Calculated properties

Pb$_{3}$C$_{2}$Ge [P3m1] | LDA | near-Fermi-level density of states (DOS, window half-width ≈ 0.2 eV): 0.246 states/eV per atom
SbSBr (antimony sulfobromide) [Pnma] | HSE06@PBE | computed band-gap energy: 2.3 eV; vs measured: band gap = 2.2 eV
anatase titanium dioxide [I4$_{1}$/amd], under biaxial strain of -1% in the (001) plane | r2SCAN+D3(BJ) | cell volume per atom: 11 Å³/atom; vs measured: unstrained TiO2 (I41/amd): volume = 12.01 Å³/atom (diffraction)
PbSnSi$_{2}$Ge$_{4}$ [I$\bar{4}$], under biaxial strain of +2% in the (001) plane | r²SCAN | strain energy per atom: 6.641 meV per atom | average of the two in-plane principal stresses (tension taken as positive): 2.067 GPa
Mo$_{2}$As$_{2}$O [R$\bar{3}$m], under uniaxial strain of +3% in the [0001] direction | GGA-PBE | near-Fermi-level density of states (DOS, window half-width ≈ 0.2 eV): 0.809 states/eV per atom
MnCd$_{3}$Te$_{4}$ [Pmm2] | GGA-PBEsol | harmonic average of the effective mass of holes over crystal directions: 0.239 m₀ | max. atomic spin moment m$_{s}$: 4.098 μ_B
AlGaSc$_{2}$S$_{5}$O [Cm] | MACE-MPA-0 (machine-learned potential) | cell volume per atom: 19 Å³/atom
HfZr2CN2 [P3m1], at 2 GPa | GGA-PBE | cell parameter a: 3.258 Å | lattice parameter c: 7.962 Å | ρ$_{calc}$: 9.094 g/cm^3 | average nearest-neighbor distance: 2.287 Å | d$_{min}$(N–first shell): 2.277 Å | maximum first-shell bond length around nitrogen: 2.332 Å
SnHf$_{3}$O$_{8}$ [Amm2] | GGA-PBE | formation enthalpy: -2.9 eV atom⁻¹
Ga$_{4}$SbAs$_{3}$ [P$\bar{4}$3m], under uniaxial strain of +3% in the [110] direction | LDA (remark: doubtful: the gap is so narrow that the bands may be crossed or inverted) | computed band-gap energy: 0.0 eV; vs measured: GaAs0.75Sb0.25 (alloy, F-43m): band gap = 1.08 eV (film, 300 K, photoemission)
Zr$_{2}$SrBaO$_{6}$ [P4/mmm], pressurized to 6 GPa | PBE0@PBE | computed lowest direct band-gap energy E$_{dir}$: 6.139 eV
PbGeSSe [Pmc2$_{1}$], under biaxial strain of -1% in the (010) plane | GGA-PBEsol | strain energy per atom: 1.166 meV per atom | average of the two in-plane principal stresses (tension taken as positive): -0.738 GPa
MoRuSe2Te2 [P2/m], at 1 GPa | GGA-PBE | near-Fermi-level density of states (DOS, window half-width ≈ 0.2 eV): 0.448 states/eV per atom
Zn$_{2}$HgS$_{3}$ [P3m1], +1% equibiaxial strain in (0001), other strain components zero | r²SCAN | electron band mass: 0.15 m₀
NiCu4 [C2/m], -1% biaxial strain in the (100) plane | LDA | cell parameter a: 8.212 Å | b lattice parameter: 2.452 Å | lattice parameter c: 6.005 Å | ρ$_{calc}$: 9.785 g/cm^3 | average nearest-neighbor distance: 2.440 Å | d$_{min}$(Ni–first shell): 2.445 Å
Cu$_{2}$LiNaSe$_{2}$ [Immm], under biaxial strain of -1% in the (001) plane | PET-OMat-S+D3(BJ) (machine-learned potential) | cell volume per atom: 23 Å³/atom
Mg3Sb2 [P-3m1] | GGA-PBEsol | lowest zone-center optical phonon frequency (negative if imaginary): 75.32 cm⁻¹
AuCuBrI [Pmm2], pressurized to 6 GPa | PET-OMAD-S (machine-learned potential) | cell volume per atom: 25 Å³/atom
Ni$_{4}$GeSi [P$\bar{6}$m2] | GGA-PBE | cell parameter a: 3.972 Å | lattice parameter c: 5.048 Å | ρ$_{calc}$: 8.079 g/cm^3 | average nearest-neighbor distance: 2.354 Å
TaNbSe2Te2 [P-6m2] | GGA-PBE | near-Fermi-level density of states (DOS, window half-width ≈ 0.2 eV): 1.024 states/eV per atom
D022 Al$_{3}$Mo, under uniaxial strain of -0.8% in the [110] direction | LDA | near-Fermi-level density of states (DOS, window half-width ≈ 0.2 eV): 0.750 states/eV per atom | average Fermi velocity: 3.192 10⁵ m/s
VTiCa$_{2}$O$_{6}$ [P4/mmm], pressurized to 6 GPa | HSE06 (remark: doubtful) | max. atomic spin moment m$_{s}$: 0.763 μ_B
W3MoSe8 [Pmm2] | rev-vdW-DF2 | cell volume per atom: 21 Å³/atom
Sn$_{2}$CSi$_{5}$ [Cm] | GGA-PBE | B$_{0}$: 79 GPa